Task: estimate the HISS result for NiPO₄ (nickel(III) phosphate) (I4₁/a, tetragonal) (at 6 GPa).
Answer: largest local magnetic moment (spin contribution) 2.207 μ_B

Task: estimate the vdW-DF result for orthorhombic Ta$_{6}$W$_{5}$Nb (Immm, orthorhombic) (biaxially strained by -1.5% in the (001) plane).
Answer: D(E) averaged from about 0.4 eV below to about 0.4 eV above E$_{F}$ 0.830 states/eV per atom

Q: What does r²SCAN give for tetragonal Pt$_{5}$NiPdSi$_{2}$ (I-4m2, tetragonal) (biaxially strained by +0.5% in the (001) plane)?
A: The a-axis lattice constant is 3.907 Å, the length of lattice vector c is 18.73 Å, the mass density is 13.89 g/cm^3, the mean nearest-neighbor separation is 2.431 Å, the shortest center-to-vertex distance in the Si coordination polyhedron is 2.385 Å and the maximum first-shell bond length around silicon is 2.414 Å.

Q: What does PBEsol+DMFT give for hexagonal CoAl$_{6}$Ge$_{2}$ (P-6, hexagonal) (uniaxially strained by -3% along [11-20])?
A: The largest screened d-shell local moment in the paramagnetic phase is 0.066 μ_B, the largest unscreened (instantaneous) d-shell local moment is 1.304 μ_B and the m*/m$_{band}$ is 1.061.

Task: estimate the rVV10 result for C26H18Se2 (P-1) (remark: doubtful: the cell isn't fully relaxed).
Answer: m$_{e}$* 8.22 m_e

Q: What does PET-MAD-S 1.6 (machine-learned potential) give for tetragonal Ti$_{3}$W$_{2}$Rh (P4/mmm, tetragonal)?
A: The mean atomic volume is 15.5 Å³/atom.

Q: What does r²SCAN give for Hf5ZrMnMg5 (Imm2)?
A: The ΔE$_{f}$ is 0.16 eV per atom.

Q: What does TPSS give for monoclinic HfSi$_{3}$Se$_{8}$ (C2/m, monoclinic)?
A: The D(E) averaged from about 0.4 eV below to about 0.4 eV above E$_{F}$ is 0.206 states/eV per atom.

Task: estimate the MACE-MPA-0 (machine-learned potential) result for rhombohedral Mn$_{3}$Pt$_{2}$Fe$_{3}$ (R-3m, rhombohedral) (remark: not the ground state).
Answer: ΔE$_{f}$ -0.08 eV per atom

Q: What does r²SCAN+SOC give for rhombohedral Sc$_{4}$IrAg$_{2}$Zn (R-3m, rhombohedral) (under 8 GPa pressure)?
A: The D(E) averaged from about 0.2 eV below to about 0.2 eV above E$_{F}$ is 0.614 states/eV per atom.

Q: What does MACE-MPA-0 (machine-learned potential) give for tetragonal USbS (I4/mmm, tetragonal)?
A: The incompressibility is 67 GPa.

Q: What does r²SCAN give for orthorhombic Ti$_{3}$Ni$_{4}$Ge$_{2}$Si$_{2}$ (Immm, orthorhombic) (biaxially strained by -1% in the (001) plane)?
A: The a-axis lattice constant is 3.693 Å, the b-axis length is 6.270 Å, the length of lattice vector c is 12.36 Å, the mass density is 6.726 g/cm^3, the mean nearest-neighbor separation is 2.389 Å and the shortest center-to-vertex distance in the Si coordination polyhedron is 2.271 Å.

Task: estimate the PBEsol result for KInF3 (R3).
Answer: Voigt–Reuss–Hill shear modulus 9.24 GPa, isotropic Young's modulus in the Voigt–Reuss–Hill (VRH) scheme 24.98 GPa, elastic constant C$_{11}$ 54.61 GPa, elastic constant C$_{12}$ 34.09 GPa and elastic constant C$_{13}$ 23.35 GPa

Q: What does r²SCAN give for rhombohedral CoAu$_{2}$AgIn$_{2}$ (R3m, rhombohedral)?
A: The largest local magnetic moment (spin contribution) is 2.221 μ_B.

Experiment gives unstrained SnTe (Fm-3m) a volume of 31.45 Å³/atom (diffraction).
Task: estimate the AM05 result for rocksalt SnTe (uniaxially strained by -2.4% along [001]).
Answer: mean atomic volume 31.0 Å³/atom

Task: estimate the PBEsol result for orthorhombic InAl$_{3}$AsSb$_{3}$ (Amm2, orthorhombic).
Answer: m$_{e}$* 0.05 m_e

Task: estimate the r²SCAN result for hexagonal Cs$_{2}$KV$_{2}$F$_{9}$ (P6$_{3}$/mmc, hexagonal).
Answer: magnetic moment 0.29 μB per atom

Q: What does HISS give for tetragonal In$_{2}$BiTe (P4/mmm, tetragonal) (lattice parameters set to In$_{2}$BiSe values)?
A: The computed energy gap is 0.00 eV.

Task: estimate the HSE06+BSE result for Sr3V2O8 (C2) (+0.8% biaxial strain in the (001) plane).
Answer: E$_{B}$ of the lowest-lying direct exciton 1.938 eV, energy of the first bright exciton 3.851 eV and refractive index at 589 nm including excitonic effects 1.994

Task: estimate the HSE06 result for tetragonal Be$_{8}$CoIrAl$_{2}$ (P-4m2, tetragonal) (uniaxially strained by -0.5% along [100]) (remark: doubtful: the k-points may have missed a band edge, or a crossing of bands).
Answer: computed energy gap 0.72 eV

Q: What does HSE06 give for cubic TiRhAgSn (F-43m, cubic)?
A: The lowest q = 0 optical phonon frequency ν$_{opt}$ (minus sign if imaginary) is 106.5 cm⁻¹.

Task: estimate the AM05 result for Nb4TaC5 (I4/m).
Answer: D(E) averaged from about 0.2 eV below to about 0.2 eV above E$_{F}$ 0.365 states/eV per atom

Q: What does WC give for hexagonal Zr$_{6}$FeBi$_{2}$ (P-62m, hexagonal)?
A: The mean atomic volume is 21.4 Å³/atom.

Q: What does r²SCAN give for Hf2Mo3 (R-3m)?
A: The mean atomic volume is 17.6 Å³/atom.

Task: estimate the r²SCAN+SOC result for monoclinic La$_{4}$SnSbTe$_{2}$ (P2/m, monoclinic).
Answer: mean atomic volume 35.2 Å³/atom

Task: estimate the r²SCAN result for rhombohedral Ti$_{7}$Mo$_{6}$ (R-3m, rhombohedral) (biaxially strained by +0.75% in the (0001) plane).
Answer: a-axis lattice constant 5.185 Å, length of lattice vector c 28.20 Å, mass density 6.910 g/cm^3, mean nearest-neighbor separation 2.664 Å, shortest center-to-vertex distance in the Ti coordination polyhedron 2.388 Å and maximum first-shell bond length around titanium 3.233 Å

Q: What does r²SCAN give for K2Zr2O5 (C2/m) (remark: doubtful)?
A: The m$_{h}$* (harmonic average over directions) is 2.634 m_e.

Task: estimate the r²SCAN result for WAu5 (P-62m) (+1.2% biaxial strain in the (0001) plane).
Answer: reflectivity R(λ = 589 nm) 49.15 %, real refractive index (589 nm) 3.769, k (589 nm) 2.628, real refractive index (193 nm) 1.338 and k (193 nm) 2.052

In the lab, Cu2GeSe3 (Cc) shows a formation enthalpy of -170 kJ/mol (at 298 K, by electromotive force measurements).
Q: What does r²SCAN give for Cu2GeSe3 (Cm)?
A: The ΔE$_{f}$ is -0.23 eV per atom.

Q: What does r²SCAN give for MnRu3 (Pmmn) (-1.2% biaxial strain in the (001) plane)?
A: The maximum first-shell bond length around manganese is 2.717 Å and the strain perpendicular to the (001) plane is 0.875 %.

Q: What does r²SCAN give for Pb2HgS2Cl2 (C2/m)?
A: The computed smallest direct gap is 2.720 eV.

Q: What does rMGGAC give for trigonal Cr$_{2}$S$_{3}$Se (P3m1, trigonal) (biaxially strained by -0.5% in the (0001) plane)?
A: The computed smallest direct gap is 0.507 eV.